Within PET-OMAD-S (machine-learned potential), Cu2Ca2SiGe (P-6m2, hexagonal) (same cell size and shape as Ca2Zn2SiGe) is found to have a minimum optical phonon frequency ω_min at the Γ point (imaginary modes negative) of 78.01 cm-1.
Within AM05, Cu4NiZr (F-43m, cubic) is found to have a volume of 12.8 Å^3/atom.
Within PET-OMat-S (machine-learned potential), Ti4Te3Se (C2) (on the lattice of Hf4Te3Se) (remark: without LO-TO splitting) is found to have a highest phonon wavenumber at q = 0 (without LO–TO splitting) of 220 cm-1.
InLuYF7 (Amm2, orthorhombic) (same cell size and shape as LuScInF7) was studied in DFT (r2SCAN), where its avg. NN distance rNN equals 2.211 Å and its avg. NN distance at the Y site (7 neighbors) equals 2.174 Å.
Within DFT (r2SCAN), Cd5MgS4Se2 (Cm, monoclinic) is found to have a unit-cell parameter a of 15.47 Å, a unit-cell edge length b of 4.197 Å, a unit cell dimension c of 9.981 Å, a volumetric mass density of 4.634 g/cm3, an avg. NN distance rNN of 2.540 Å and a lattice angle β of the conventional cell of 105.2 °.
niobium carbide (P-6m2, hexagonal) was studied in DFT (r2SCAN), where its unit-cell parameter a equals 3.059 Å, its unit cell dimension c equals 2.863 Å, its volumetric mass density equals 7.508 g/cm3 and its avg. NN distance rNN equals 2.274 Å. In the lab, NbC (cubic, Fm-3m) shows a density of 7.82 g/cm³ (298 K).
Al2NiPtCu2 (P4mm, tetragonal) was studied in PET-OMat-S (machine-learned potential), where its volume equals 13.1 Å^3/atom.
Mn2Sr2OTe2F2 (I4/mmm, tetragonal) (-1.5% strain along the [110] axis, no transverse cell relaxation) was studied in hybrid DFT (HSE06), where its avg. NN distance rNN equals 2.472 Å, its smallest first-neighbour distance of oxygen equals 2.099 Å and its maximum first-shell bond length around oxygen equals 2.099 Å.
Within r2SCAN+D4, 8H-silicon carbide (at a pressure of 4 GPa) (remark: without LO-TO splitting) is found to have a highest phonon wavenumber at q = 0 (without LO–TO splitting) of 988 cm-1. As measured, SiC (3-layer polytype, F-43m) at ambient pressure has a highest zone-centre phonon of 795 cm⁻¹ (Raman).
Pb5S2Se2Te (R3m, rhombohedral) (-2% [0001] uniaxial strain) was studied in MACE-MPA-0 (machine-learned potential), where its strain energy equals 1.395 meV per atom and its longitudinal stress in uniaxial tension (+) or compression (−) equals -0.727 GPa.
K2LiSb (R3m) was studied in optB88-vdW, where its ΔHf equals -0.57 eV per atom.
LaSb2O4I (P4/mmm, tetragonal) was studied in hybrid DFT (HSE06), where its theoretical electronic band gap equals 1.29 eV.